Simulation summary

At the PET-MAD-S 1.6 (machine-learned potential) level, LaZnHfAs3 (space group P21/m) (+1.2% uniaxial strain along [001]) shows a cell volume per atom of 23 Å³ per atom.
At the DFT (r2SCAN) level, K2In2O2TeS (space group Pmm2, no. 25) shows a cell volume per atom of 27 Å³ per atom.
At the BEEF-vdW level, Sn2GeC (space group I-42d) shows a cell volume per atom of 23 Å³ per atom.
According to hybrid DFT (HSE06), BaAl2Ga2O7 (space group P63/m) (at 6 GPa) has a cell volume per atom of 12 Å³ per atom.
At the DFT (r2SCAN) level, Ti3Sn2N5 (space group C2/m, no. 12) shows a cell volume per atom of 13 Å³ per atom.
According to HSE06+D3, SiSe2 (space group Ibam, no. 72) (-0.75% [100] uniaxial strain) has a cell volume per atom of 30 Å³ per atom. In experiments on unstrained SiSe2 (Ibam), the volume is 28.28 Å³/atom (diffraction).
According to PET-OMat-S (machine-learned potential), MgMn2O4 (space group Cmcm) has a cell volume per atom of 10 Å³ per atom. Measurements on MgMn2O4 (I41/amd) find a volume of 10.88 Å³/atom (diffraction).
At the DFT (PBEsol) level, Sc4FeZn (space group P4/mmm) shows a cell volume per atom of 19 Å³ per atom.
At the DFT (PBEsol) level, AgCuHgGeS4 (space group I-4, no. 82) (-1% [100] uniaxial strain) shows a cell volume per atom of 21 Å³ per atom.
According to MACE-MPA-0 (machine-learned potential), La4Y4SnGe3N2 (space group Amm2, no. 38) has a cell volume per atom of 26 Å³ per atom.
At the DFT (r2SCAN) level, Mn2W3Sn (space group Cmmm, no. 65) shows a cell volume per atom of 16 Å³ per atom.
According to r2SCAN+rVV10, Nb3Mo3GaGe (space group R3) has a cell volume per atom of 16 Å³ per atom.
At the hybrid DFT (HSE06) level, CuZnHgBSe4 (space group I-4, no. 82) (-1% [100] uniaxial strain) shows a cell volume per atom of 21 Å³ per atom.
According to DFT (r2SCAN), La2Co4InGa3 (space group P-4m2, no. 115) (+0.5% [001] uniaxial strain) has a cell volume per atom of 18 Å³ per atom.
At the optPBE-vdW level, Cr (space group Im-3m) shows a cell volume per atom of 12 Å³ per atom. When Cr (Im-3m) is measured, the volume is 11.99 Å³/atom (diffraction).
According to DFT (r2SCAN), CdP2 (space group Pna21, no. 33) ((100) plane strained biaxially by +2%) has a cell volume per atom of 24 Å³ per atom. In experiments on unstrained CdP2 (Pna21), the volume is 23.07 Å³/atom (diffraction).